{"compound": "epsilon-bismuth trioxide", "space_group": "Pccn", "system": "(120) face", "method": "r²SCAN", "surface energy per unit area [J/m²]": 0.32}
{"compound": "CuAl4P7", "space_group": "I41/a", "method": "r2SCAN+rVV10", "volume [Å³ per atom]": 20.0}
{"compound": "Li3TaO4 (trilithium tantalate)", "space_group": "I-43m", "measured": "Li3TaO4 (alloy, Fm-3m): band gap = 4.65 eV", "method": "DD-r2SCANH with spin-orbit coupling", "calculated energy band gap [eV]": 7.46}
{"compound": "CsRbAg2PdTe3", "space_group": "P2_1/m", "method": "r²SCAN", "bulk modulus B0 [GPa]": 22}
{"compound": "InGa2Te3", "space_group": "C2/m", "method": "r2SCAN+rVV10", "density [g cm⁻³]": 5.37, "formation energy ΔEcp relative to the most competing phases [meV atom⁻¹]": 2, "cohesion energy [eV per atom]": 3.11}
{"compound": "MAB phase Mo2AlB2", "method": "GGA-PBEsol", "bulk modulus B0 [GPa]": 251}
{"compound": "Ru3Si", "space_group": "P4/mmm", "system": "H_i defect", "method": "r²SCAN", "remark": "in a cell of 16 atoms", "interstitial hydrogen binding energy [eV]": -0.14, "ΔV_rel(H_i) [Å3]": 2.3}
{"compound": "Cs2CrO4 (dicesium chromate)", "space_group": "Pnma", "measured": "formation enthalpy = -1429 kJ/mol (orthorhombic)", "method": "r2SCAN+U", "E_form [eV per atom]": -2.10}